According to r2SCAN, Li substituting for Mg (site 2 of 2) in Mg3ZnO4 (space group C2/c) (1 in 12) has a substitution energy E_sub of 3.32 eV.

According to r2SCAN+D3(BJ)-ATM, a neutral vacancy on the O sublattice (v_O) (site 1 of 3) in monoclinic Zn₂V₃O₈ (space group C2/m, no. 12) (calculated in a cell of 26 atoms) (remark: doubtful: the cells may be in different spin or electronic states, so their differences needn't come from the stated change) has a net spin magnetic moment per cell of 2 Bohr magnetons and a largest local spin magnetic moment μ_spin of 0.901 Bohr magnetons.

At the r2SCAN level, a neutral N antisite on the P site (NP) in trigonal In₄N₂PAs (space group P3m1, no. 156) (32-atom cell, chemical potentials of the pure elements) shows an E_f of 0.48 eV.

At the r2SCAN level, the (11-20) surface of O3-NaTiS2 (space group R-3m) (13.9 Å film) shows an electron work function of 3.61 eV.

At the r2SCAN level, Cl substituting for S (next to 1 Ca and 3 Mo) in CaMo6S8 (space group R-3) (1 in 16) shows an average DOS within approximately ±0.4 eV of the Fermi level of 0.462 states/eV per atom.

At the r2SCAN+D4 level, a neutral vacancy on the F sublattice (VF) in tetragonal LiF (space group I4/mmm, no. 139) ((001)-oriented, in-plane biaxial strain of -1.6%, supercell size 32 atoms) shows a net spin magnetic moment per cell of 1 Bohr magnetons and a largest local spin magnetic moment μ_spin of 0.012 Bohr magnetons.

At the vdW-DF-cx level, kesterite CuAgZnSnS₄ shows a calculated bandgap energy of 0.00 eV. In the lab, CuAgZnSnS4 (I-4) shows a band gap of 1.57 eV (film, reflectance).

According to r2SCAN, a neutral vacancy on the Hf sublattice (VHf) (6-fold site) in hexagonal Hf₃GeN₂ (space group P6₃/mmc, no. 194) (48-atom cell, chemical potentials of the pure elements) (remark: doubtful) has an E_f of 2.50 eV.

According to HSE12, a neutral Mg antisite on the Cu site (MgCu) (6-fold site) in cubic MgCu₅ (space group F4̄3m, no. 216) (calculated in a cell of 48 atoms) has an average DOS within approximately ±0.4 eV of the Fermi level of 0.261 states/eV per atom.

According to r2SCAN, In5AlP4Sb2 (space group Pm) has a mean interatomic distance between phosphorus and its 4 nearest neighbouring atoms of 2.578 Å.

At the AM05 level, orthorhombic CaMgC₃ (space group Pmn2₁, no. 31) shows a bulk modulus B0 of 73 GPa.

According to r2SCAN, the (110) surface of Ba2Nb2O7 (space group C2/m) (12.4 Å film) has a surface energy γ of 0.48 J/m^2.

According to PBEsol, the orthorhombic Mg₄La₂PtAg(010) surface (space group Amm2, no. 38) (thickness t = 6.6 Å) has an average DOS within approximately ±0.2 eV of the Fermi level of 0.730 states/eV per atom.

At the HSEsol level, the monoclinic Mn₃ReO₆(010) surface (space group P2₁/c, no. 14) (thickness t = 5.2 Å) (remark: not the ground state) shows a calculated bandgap energy of 1.43 eV.

According to r2SCAN+D3(BJ), an ultrathin sheet of HfSe₂ has a calculated largest gap near EF of 0.986 eV and a calculated energy gap between occupied and unoccupied states of 0.986 eV.

At the MS0 level, monoclinic InGaAl₄P₂As₄ (space group C2/m, no. 12) shows an average DOS within approximately ±0.4 eV of the Fermi level of 0.344 states/eV per atom.

At the MACE-MPA-0 (machine-learned potential) level, a neutral Si antisite on the Ni site (SiNi) in tetragonal IrNiSi (space group P4/nmm, no. 129) (24-atom cell, chemical potentials of the pure elements) shows an E_f of 0.75 eV.

According to WC, the tetragonal Ag₂TeI₄(100) surface (space group I4/m, no. 87) (thickness t = 16.0 Å) (remark: doubtful: it includes the strain energy of another functional's geometry) has a surface energy γ of 0.27 J/m^2.

At the r2SCAN level, rhombohedral Zr₄InTe₈ (space group R3̄m, no. 166) shows a unit-cell edge length a of 8.053 Å and a lattice constant c of 23.90 Å.

According to N12, Cd at the In position (CdIn) (site 3 of 3) in orthorhombic Ca₂In₈Ga (space group Cmmm, no. 65) (on 1 of 24 sublattice sites) has an average DOS within approximately ±0.4 eV of the Fermi level of 0.472 states/eV per atom.

At the r2SCAN level, a neutral vacancy on the Y sublattice (VY) (site 2 of 2) in rhombohedral Y₂Sc₂GaN₅ (space group R3m, no. 160) (calculated in a cell of 30 atoms) (remark: doubtful: the moment doesn't fit the electron count, so bands are partly filled on this k-mesh) shows a net spin magnetic moment per cell of 2.32 Bohr magnetons and a largest local spin magnetic moment μ_spin of 0.344 Bohr magnetons.

At the HSEsol level, LaRhNiAl2 (space group P4/nmm) shows a calculated bandgap energy of 0.00 eV.

According to r2SCAN, a neutral vacancy on the Sr sublattice (VSr) in orthorhombic SrCu₃O₄ (space group Cmmm, no. 65) (calculated in a cell of 32 atoms) (remark: doubtful) has an average outward displacement of the defect's nearest neighbors of 0.160 Å and a max. displacement of host atoms of 0.164 Å.

According to HSE06, Bi substituting for Se (site 4 of 6) in TeSe3O (space group P1) (1 in 18) has a calculated largest gap near EF of 0.882 eV and a calculated energy gap between occupied and unoccupied states of 0.000 eV.